First-principles data

[MACE-MPA-0 (machine-learned potential)] epsilon-Ti2N, +3.6% biaxial strain parallel to (001): V/N = 13.0 Å³/atom [measured: unstrained Ti2N (P42/mnm): volume = 12.37 Å³/atom (diffraction)]
[DFT-PBEsol] hexagonal ZrMoNb2N4 (P-6m2, hexagonal): V/N = 10.6 Å³/atom
[DFT-PBEsol] tetragonal CsKF2 (P4/mmm, tetragonal): V/N = 23.2 Å³/atom
[DFT-PBEsol] fcc NiH: V/N = 6.2 Å³/atom
[MACE-MPA-0 (machine-learned potential)] diamond-cubic Ge (Fd-3m, cubic), -1.5% biaxial strain parallel to (001): V/N = 23.0 Å³/atom [measured: unstrained Ge (Fd-3m): volume = 22.64 Å³/atom (298 K, diffraction)]
[DFT-PBEsol] rhombohedral Al4C3, -1.6% biaxial strain parallel to (0001): V/N = 11.2 Å³/atom [measured: unstrained Al4C3 (R-3m): volume = 11.42 Å³/atom (diffraction)]
[DFT-PBE] cubic W (Im-3m, cubic): V/N = 16.2 Å³/atom [measured: volume = 15.85 Å³/atom (298 K, diffraction)]
[SCC-DFTB (tight binding)] diamond cubic Si: V/N = 20.3 Å³/atom [measured: volume = 20.02 Å³/atom (298 K, diffraction)]
[revPBE+D3] cubic BaCl2 (Fm-3m): V/N = 34.1 Å³/atom [measured: volume = 32.95 Å³/atom (diffraction)]
[r²SCAN+rVV10] cubic AgZnN (F-43m, cubic): V/N = 13.2 Å³/atom
[DFT-PBEsol] cubic LiGa2Sn (Fm-3m, cubic): V/N = 20.0 Å³/atom
[DFT-PBE] B1 RbCl, under 2 GPa: V/N = 33.7 Å³/atom [measured: RbCl (Fm-3m) at ambient pressure: volume = 35.60 Å³/atom (diffraction)]
[DFT-PBEsol] half-Heusler LiZnAs: V/N = 17.0 Å³/atom
[PET-OMAD-S (machine-learned potential)] tetragonal CdZn2SSe2 (I-4m2, tetragonal): V/N = 23.0 Å³/atom
[PET-OMAD-S (machine-learned potential)] MgZnO2 (R-3m), +1.5% biaxial strain in the (11-20) plane: V/N = 9.7 Å³/atom
[DFT (LDA)] trigonal HgBe2S3 (P3m1, trigonal): V/N = 16.9 Å³/atom